Calculated properties

Calculations on Ga2ZnIr2RuGe2 in Pnn2, #34 with PBEsol yield a net spin moment of 0.00 μ_B/atom.
Calculations on rhombohedral aluminum carbide (wavelength: 355, thickness: 2000, diameter: 50, bias: 3, gap: HSE06, bands: semilocal) with HSE06, without spin-orbit coupling yield a calculated band gap energy Eg of the photodiode material of 2.16 eV.
With r2SCAN, we obtain for ordered Ga0.2Al0.8As in I-4, #82 (temperature: 300) a lattice thermal conductivity κL in the c direction at 300 K from the phonon BTE with the r2SCAN functional of 44.26 W/(m K).
Calculations on AlSbSe3 in Cmc2_1, #36 with rev-vdW-DF2 yield a net spin moment of 0.00 μ_B/atom.
With DD-RSH-CAM with spin-orbit coupling, we obtain for scheelite-type hafnium germanate a calculated bandgap of 7.49 eV.
Calculations on Rh3PbSn2 in P-62m with r2SCAN yield a modulus of rigidity (G) of 67 GPa and a Young's modulus of 174 GPa.
Calculations on Sn7Hf3Pb10O30 in R3, #146 with r2SCAN+rVV10 yield a formation energy of -1.98 eV/atom.
Calculations on SnBaTe2(10-14) in R-3m, #166 with r2SCAN yield a surface energy per unit area of 0.21 J/m².
Calculations on antiperovskite Li3HTe with r2SCAN yield a modulus of rigidity (G) of 33 GPa and a Young's modulus of 75 GPa.
Calculations on Pd2BeS3 in P-4m2, #115 (temperature: 300) with r2SCAN yield a max. principal κL (300 K, BTE, r2SCAN) of 39.22 W/(m K), an isotropic average of the lattice thermal conductivity tensor at 300 K without isotopic disorder (phonon Boltzmann equation, r2SCAN meta-GGA) of 31.96 W/(m K), a relative weight of four-phonon processes in the scattering of heat-conducting phonons at 300 K (r2SCAN Boltzmann transport) of 8.9 %, a thermal-conductivity-weighted median phonon mean free path at 300 K from r2SCAN BTE calculations of 107.0 nm, a r2SCAN phonon thermal conductivity in the a direction at 300 K from Boltzmann transport theory of 39.22 W/(m K) and a b-axis lattice thermal conductivity at 300 K from the Boltzmann transport equation with r2SCAN of 39.22 W/(m K).
Calculations on HfPtTe4 in P2_1/m, #11 with vdW-DF3-opt2 yield a density ρ of 8.78 g/cm³, an energy above the convex hull of competing phases of 53 meV/atom and a N(EF) of 0.33 per eV per atom.
Calculations on CaCoB4 in Cmmm with LDA yield a formation energy of -0.43 eV/atom.
Calculations on PbLi2Se3 in Cmc2_1, #36 with r2SCAN+rVV10 yield a B0 of 28 GPa.
Calculations on IrLaSr4 in I4/m, #87 with r2SCAN yield a B0 of 17 GPa.
Calculations on pyrochlore V2Lu2O7 with r2SCAN+U yield a maximum on-site magnetic moment of 0.84 μB, a μ_0M_s of 0.19 T and a min(E_non-FM) − EFM of 6 meV per magnetic atom. When it is measured, the ordered moment is 0.95 μB (powder, for V, 5 K, SQUID saturation moment per V) and the net moment is 0.176 μB/atom (at 5 K, by magnetisation measurements, on a polycrystal).
With r2SCAN, we obtain for SnBi4Pb6Te11Se2 in P-1, #2 a cell volume per atom of 35.8 A^3/atom.
Calculations on MgSc3N(100) in Pm-3m, #221 with r2SCAN yield a surface energy per unit area of 1.27 J/m².
Calculations on AlNi2Zr3N in Fd-3m, #227 with r2SCAN yield a formation energy of -0.98 eV/atom.
Calculations on Na2AgPS4 in I-42m with r2SCAN yield a B0 of 33 GPa.
Calculations on SnCaLi2GeTe3Se in R3m, #160 with HSEsol yield a calculated minimum direct energy gap of 1.22 eV, a calculated Eg^SOC of 1.05 eV, a density ρ of 5.08 g/cm³ and an energy above the convex hull of competing phases of 61 meV/atom.
With r2SCAN0, we obtain for Rb2Si4O9 in P-1, #2 a net spin moment of 0.00 μ_B/atom.
With r2SCAN, we obtain for Pd3B2(10-14) in R-3c, #167 a surface energy per unit area of 1.52 J/m².
Calculations on TiSe2O6 in Pa-3, #205 with r2SCAN+rVV10 yield a B0 of 37 GPa.
Calculations on pyrochlore aluminum fluoride (temperature: 300, grain: 20) with r2SCAN yield a lattice thermal conductivity κL in the c direction at 300 K from the phonon BTE with the r2SCAN functional of 14.01 W/(m K). In experiments on AlF3 (phase not stated), the thermal conductivity is 0.31 W/(m K) (cross-plane, 0.194-0.544 um film on sapphire).